DFT results

Our DFT code (PBEsol) predicts that AlN: AlN with 2 C and 1 H added, structure 04adbf has an energy relative to the initial configuration of 0.71 eV.

r2SCAN with independent particles and HSE06's gap, at 589 nm gives NaTeF₅ (sodium pentafluorotellurate(IV)) (Cm, no. 8) (gap: HSE06, wavelength: 589, thickness: 500) a refractive index n at 589 nm (below the direct band gap) of 1.53 and a Δn at 589 nm (for hν < direct E_g) of 0.105.

r2SCAN predicts that LaRu (Pm3̄m, no. 221) has a ΔH_f of -0.04 eV atom⁻¹.

r2SCAN gives Fe₂SbTe₃ (Pm, no. 6) a density of 7.99 g/cc, an energy relative to the most stable decomposition products of 96 meV per atom, an energy of cohesion of 3.14 eV atom⁻¹ and a Fermi-level density of states of 0.10 per eV per atom.

PBEsol gives Tb₂Ni₃Be₃ (Amm2, no. 38) (remark: 4f moments left out) a net magnetic moment μ of 0.00 μ_B/atom.

VASP (PBEsol with hybrid band edges) predicts that GaAs with 8% GaSb, doped with 10^16.1 cm⁻³ Zn, grown at 500 °C with anion share 0.2 and 10^−1 bar of hydrogen, annealed at 400 °C has a log₁₀(p/cm⁻³) of 16.10, an acceptor ionisation energy of 0.0214 eV and a μ − μ_sat of -0.789 eV.

r2SCAN gives ErFe₂B₂ (I4/mmm, no. 139) a ΔH_f of -0.39 eV atom⁻¹.

r2SCAN predicts that Ba2NiP (Amm2) has a density of 5.47 g/cc, an energy relative to the most stable decomposition products of 120 meV per atom, an energy of cohesion of 3.69 eV atom⁻¹ and a Fermi-level density of states of 0.60 per eV per atom.

r2SCAN predicts that NiHg (Pm3̄m, no. 221) has a volume per atom of 15.1 Å3/atom. Experimentally, NiHg (P4/mmm) has a volume of 13.99 Å³/atom (diffraction).

r2SCAN predicts that Li4In2O5 (Cmmm) has a ΔH_f of -1.91 eV atom⁻¹.

r2SCAN predicts that KBa₃SbO₆ (R3̄c, no. 167) has a ΔH_f of -2.47 eV atom⁻¹.

PBE predicts that a (0001)-oriented surface of LiOs (P6̄m2, no. 187) has a WF of 2.29 eV.

GW (G0W0 from r2SCAN) gives NaBaAs (P4/nmm, no. 129) (start: r²SCAN) a calculated band gap of 1.33 eV.

r2SCAN+rVV10 gives CsCaPO₄ (cesium calcium phosphate) (P31c, no. 159) a net magnetic moment μ of 0.00 μ_B/atom.

HSE06+D3 gives PbMg(BO3)2 (R-3) a ΔH_f of -2.15 eV atom⁻¹.

r2SCAN predicts that Lu₂NiIn (Cmcm, no. 63) has a net magnetic moment μ of 0.00 μ_B/atom.